Compound & Symmetry & System & Theory & Remark & Result & expt. \\
\hline
magnesium chromium selenide MgCr$_{2}$Se$_{4}$ & Fd$\bar{3}$m & - & PBE & - & maximum local spin moment 2.997 μ_B & - \\
(010) Ni$_{2}$GeSi surface & Pmn2$_{1}$ & thickness t = 10.7 Å & PBE & - & work function Φ 4.64 eV & - \\
BaNCSCl & P21/m & - & PBE0@PBE & - & calculated minimum vertical band gap 6.012 eV & - \\
α-Sc & - & - & PBEsol & - & lattice constant a 3.277 Å; c-axis lattice parameter 5.075 Å; mass per unit volume 3.164 g/cm3; average distance from each atom to its closest neighbor 3.165 Å; shortest interatomic distance 3.165 Å & a = 3.308, c = 5.265 Å (hcp, 293 K), density 2.989 g/cm³ (α, 273 K) \\
Mo$_{2}$SiGe & - & slab model of the (100) surface, approximately 10 Å thick, with V on the outermost Mo sites & PBE & - & density of electronic states g(E) within roughly 0.2 eV on either side of the Fermi level 0.821 states/eV per atom & - \\
calcium chromium fluoride CaCrF$_{4}$ & I4/mcm & - & r²SCAN & - & lattice constant a 5.428 Å; c-axis lattice parameter 10.60 Å & a = 5.45, c = 10.62 Å (KBrF4 type) \\
Ag$_{3}$In$_{2}$ intermetallic & R$\bar{3}$m & - & r²SCAN & - & calculated band-gap energy 0.00 eV & - \\
PdAuSn$_{2}$ intermetallic & P$\bar{3}$m1 & (11$\bar{2}$0)-oriented surface, thickness t = 8.3 Å & LDA & - & work function Φ 4.82 eV & - \\
Bi2Sb2SeSTe4 & Cm & - & PBE+D3(BJ) & - & heat of formation -0.23 eV per atom & - \\
B2 AlPd & Pm-3m & (110) surface, 6.5 Å film & PW91 & doubtful: it includes the strain energy of another functional's geometry & surface energy σ 1.11 J/m2 & - \\
InBP$_{2}$ & R3m & - & LDA & doubtful: it includes the strain energy of another functional's geometry & heat of formation 0.15 eV per atom & - \\
copper indium tungsten oxide CuInW$_{2}$O$_{8}$ & C2/c & - & PBE & - & atomic volume 12.0 Å³ per atom & volume 11.68 Å³/atom (diffraction) \\
Al$_{2}$CoCu intermetallic & P4/mmm & Mn replacing Al ($\mathrm{Mn_{Al}}$), 25% Mn doping & BLYP & - & density of electronic states g(E) within roughly 0.4 eV on either side of the Fermi level 0.465 states/eV per atom; spin polarisation in the vicinity of the Fermi level 2.97 %; net spin magnetisation per cell 4.844 μ_B; maximum local spin moment 3.264 μ_B & - \\
Cd$_{3}$SSe$_{2}$ & Immm & - & PET-MAD-S 1.6 (machine-learned potential) & - & heat of formation -0.68 eV per atom & - \\
HfGe2 & Cmcm & (001) surface, 7.4 Å film & LDA & - & surface energy σ 1.46 J/m2 & - \\
zirconium titanium nitride ZrTi$_{5}$N$_{6}$ & C2/m & (100)-oriented surface, thickness t = 19.2 Å & PBEsol & - & density of electronic states g(E) within roughly 0.2 eV on either side of the Fermi level 0.434 states/eV per atom & - \\
SrCaC2As4 & Pmmm & La substituting for Sr, 1 in 4 & revPBE & - & density of electronic states g(E) within roughly 0.4 eV on either side of the Fermi level 0.244 states/eV per atom & - \\
LaCu2Ge2 & I4/mmm & (100) surface, 4.2 Å film & PBE & - & average distance from each atom to its closest neighbor 2.565 Å; film thickness (nucleus to nucleus) 2.368 Å; shortest interatomic distance 2.440 Å & - \\
AlSb2BiTe5 & P3m1 & neutral Sb-on-Te antisite (site 4 of 5), 36-atom cell, from the pure elements & SevenNet-l3i5 (machine-learned potential) & doubtful: it includes the strain energy of another functional's geometry & E$_{form}$ 0.38 eV & - \\
NiAgAl$_{2}$ intermetallic & C2/m & - & PBE & - & shortest interatomic distance 2.532 Å & - \\
TiMo & - & (010) film, about 12 Å thick ({110} on the underlying cubic axes), with Ni for the outermost Ti & r²SCAN & doubtful & work function Φ 4.23 eV & - \\
WS3 & Pm-3m & Nb substituting for W, 1 in 8 & PET-OMat-S (machine-learned potential) & - & substitution energy E$_{sub}$ -1.31 eV & - \\
Bi$_{3}$Sb$_{5}$S$_{6}$Se$_{6}$ & - & free-standing 2D crystal & r²SCAN+rVV10 & doubtful: it includes the strain energy of another functional's geometry & heat of formation -0.31 eV per atom & - \\
IrRh$_{2}$Sn intermetallic & I4/mmm & - & PBEsol & doubtful & density of electronic states g(E) within roughly 0.4 eV on either side of the Fermi level 0.985 states/eV per atom & - \\